Computed values

We ran HSE06 on Fe1 Ir2 Ta1 [I-4m2] (remark: not the ground state) and found that its theoretical Eg is 0.0 eV.

When Cu2 S4 Si1 Zn1 [Pmn2_1] (+1.5% biaxial strain in the (001) plane, other dimensions held) is calculated with DD-RSH-CAM, the theoretical Eg is 3.2 eV. Experimentally, unstrained Cu2 S4 Si1 Zn1 (orthorhombic, wurtzite-derived, Pmn21) has a band gap of 3.04 eV.

We ran HSE12 on half-Heusler ScRhTe and found that its theoretical Eg is 1.2 eV.

When Ga3 Ir2 [P-3m1] is calculated with HSE06, the theoretical Eg is 0.0 eV.

We ran HSE06 on Ge1 Mg1 S2 [R-3m] and found that its theoretical Eg is 1.6 eV.

When YScIn2N4 [P4mm] (+2% biaxial strain in the (001) plane, other dimensions held) is calculated with r2SCAN, the theoretical Eg is 1.0 eV.

We ran HSE06 on Ag1 Ga1 Sr1 Zn2 [Imm2] (on the lattice of SrMgZn2Ga) and found that its theoretical Eg is 0.0 eV.

We ran PBEsol on Ga1 Rh4 Ti1 Zn2 [P4/mmm] and found that its theoretical Eg is 0.0 eV.

We ran HSE06 on Cd2 Se3 Zn1 [P3m1] and found that its theoretical Eg is 1.6 eV. In the lab, Cd2 Se3 Zn1 (alloy, P63mc) shows a band gap of 1.99 eV (295 K, photoluminescence).

We ran HSE06 on Be4 Cd1 S4 Se1 [R3m] and found that its theoretical Eg is 1.8 eV.

We ran r2SCAN on Al3B2As5 [R3m] (+2.4% biaxial strain in the (10-10) plane, other dimensions held) and found that its theoretical Eg is 0.7 eV.

We ran r2SCAN+rVV10 on In1 O3 Sb1 [R3m] (at 3 GPa) and found that its theoretical Eg is 3.8 eV.

When Mg2 S3 Zn1 [Cc] is calculated with AM05+U, the theoretical Eg is 3.1 eV.

We ran SCAN0 on As1 Br2 Cd2 Sb1 [Pm] and found that its theoretical Eg is 1.5 eV.

When Be2 Hg1 Te4 Zn1 [P3m1] is calculated with HSE06, the theoretical Eg is 1.5 eV.

When As1 Cs2 P1 Zn2 [C2/m] is calculated with HSE06, the theoretical Eg is 1.2 eV.